Simulation summary

CCl3F3Si [C2/m] by r2SCAN-L (remark: doubtful: it includes the strain energy of another functional's geometry) → formation energy -1.44 eV/atom
In₅AlSb₃As₃ [P3m1, No. 156] by DFT-LDA → formation energy -0.15 eV/atom
RePtS₃Se [P3m1, No. 156], on the lattice of TaPtS3Se by r2SCAN+rVV10 → ⟨d_NN⟩ 2.411 Å, mean Re-site bond distance (CN = 6) 2.469 Å
Ba3Tb2O5Cl2 [I4/mmm], +1.2% biaxial strain in the (110) plane by HSE → magnetic moment per atom 1.00 μB/atom
Yb₃Ag₂HgGe₃ [Imm2, No. 44] by r²SCAN → calculated E_gap 0.00 eV
Rh₃Ga [Fm3̄m, No. 225] by WC → electronic DOS in a window of about ±0.2 eV centered on the Fermi energy 2.030 states/eV per atom, mean Fermi speed 1.577 10⁵ m/s, largest atomic spin magnetic moment 0.000 μB
C₁₂H₁₂S₄ [P2₁/c, No. 14], at 3 GPa by rVV10 → volume 8.9 Å3/atom; vs experiment: C12H12S4 (P21/c) at ambient pressure: volume = 10.66 Å³/atom (296 K, diffraction)
Ni₂AgCu₅ [C2/m, No. 12], +1% biaxial strain in the (010) plane by EAM (force field) → volume 12.6 Å3/atom
ordered Zr₀.₈Ti₀.₂Se [C2/m, No. 12] by LAK (remark: doubtful: it includes the strain energy of another functional's geometry) → formation energy -1.11 eV/atom
β-Nb₂C, -2% uniaxial strain along [11-20] by r²SCAN → unit-cell parameter c 4.972 Å, ρ 7.866 g/cc, ⟨d_NN⟩ 2.168 Å, distance from niobium to the closest atom in its first coordination shell 2.163 Å, longest Nb–neighbour distance in the first coordination sphere 2.215 Å, strain averaged over the two transverse directions 0.614 %; vs experiment: unstrained Nb2C (Fe2N type, P63/mmc): density = 7800 kg/m³; unstrained Nb2C (hexagonal, P-31m): a = 5.417, c = 4.972 Å
Mg₄ScAlO₇ [P6₃/mmc, No. 194] by r²SCAN → ρ 3.195 g/cc, ⟨d_NN⟩ 1.941 Å, lattice parameter a 3.248 Å, unit-cell parameter c 32.00 Å, mean Mg-site bond distance (CN = 4) 1.965 Å
C6H6N2O2Te [P-1] by rVV10 → reciprocal of the direction-averaged inverse hole effective mass 2.237 m_0, G_VRH 6.01 GPa, polycrystalline Young's modulus (Hill) 15.82 GPa, Poisson's ratio (Hill) 0.316
NaFeO3 [R-3] by GGA-PBEsol (remark: doubtful) → average electron effective mass 4.00 m_0
GdNbO4 [C2/c], +2% biaxial strain in the (001) plane by HSE → magnetic moment per atom 1.17 μB/atom
SrPdS₂O [Cmcm, No. 63] by r²SCAN → ρ 4.864 g/cc, ⟨d_NN⟩ 2.241 Å, lattice parameter a 5.151 Å, lattice parameter b 12.04 Å, unit-cell parameter c 6.036 Å, mean Pd-site bond distance (CN = 2) 2.012 Å
La₂GaAl₂Ge [P6̄m2, No. 187] by GGA-PBEsol → formation energy -0.68 eV/atom
Sc2S [P63mc], at 2 GPa by r²SCAN → volume 20.3 Å3/atom
AlInTeS₅ [P1, No. 1] by GGA-PBEsol → average electron effective mass 0.83 m_0
CsGeTaS5 [P-1], at 1 GPa by r²SCAN → volume 25.8 Å3/atom
V₂NiRu₇Si₆ [Fmm2, No. 42], -2.25% biaxial strain in the (001) plane by r²SCAN → longest V–neighbour distance in the first coordination sphere 3.078 Å, strain along the (001) plane normal 2.427 %
MnS₂ [Fmm2, No. 42] by rev-vdW-DF2+SOC → magnetic moment per atom 0.34 μB/atom
ordered HgSe₀.₇₅S₀.₂₅ [P4̄3m, No. 215] by GGA-PBEsol → longitudinal wave velocity of the polycrystalline aggregate 3.028 km s⁻¹, polycrystalline transverse sound velocity 1.343 km s⁻¹, θ_D from the mean sound velocity 148.4 K
Ni7Li3 [C2/m] by DFT-LDA (remark: doubtful: it includes the strain energy of another functional's geometry) → formation energy 0.06 eV/atom
VSe [P6₃/mmc, No. 194], +1.2% biaxial strain in the (10-10) plane by DFT-LDA (remark: not the ground state) → electronic DOS in a window of about ±0.2 eV centered on the Fermi energy 1.125 states/eV per atom, mean Fermi speed 2.168 10⁵ m/s, spin polarization ratio near the Fermi energy 64.26 %, largest atomic spin magnetic moment 2.808 μB
ZnAg [Fd3̄m, No. 227] by BLYP → electronic DOS in a window of about ±0.2 eV centered on the Fermi energy 0.270 states/eV per atom
La₂Cu₂S₅ [P4₂/m, No. 84] by HSE → formation energy -1.34 eV/atom
CaMg [Pnma, No. 62] by MACE-MPA-0 (machine-learned potential) → formation energy -0.04 eV/atom
Ca₆In₂O [Fm3̄m, No. 225], -1% biaxial strain in the (110) plane by r2SCAN+D3(BJ)-ATM → volume 26.6 Å3/atom
Ba₂CdO₃ [I4/mmm, No. 139] by HSE → volume 19.0 Å3/atom
Cu₂HfZr₂S₈ [C2/m, No. 12] by GGA-PBEsol → ρ 4.893 g/cc, ⟨d_NN⟩ 2.408 Å, lattice parameter a 11.36 Å, lattice parameter b 7.053 Å, unit-cell parameter c 6.358 Å, conventional unit cell angle β 97.16 degrees
TaSn₂Se₆ [C2/m, No. 12] by DFT-LDA (remark: doubtful: it includes the strain energy of another functional's geometry) → formation energy -0.44 eV/atom
FePdS2 [P-6m2], at 8 GPa by DFT-LDA → electronic DOS in a window of about ±0.2 eV centered on the Fermi energy 0.808 states/eV per atom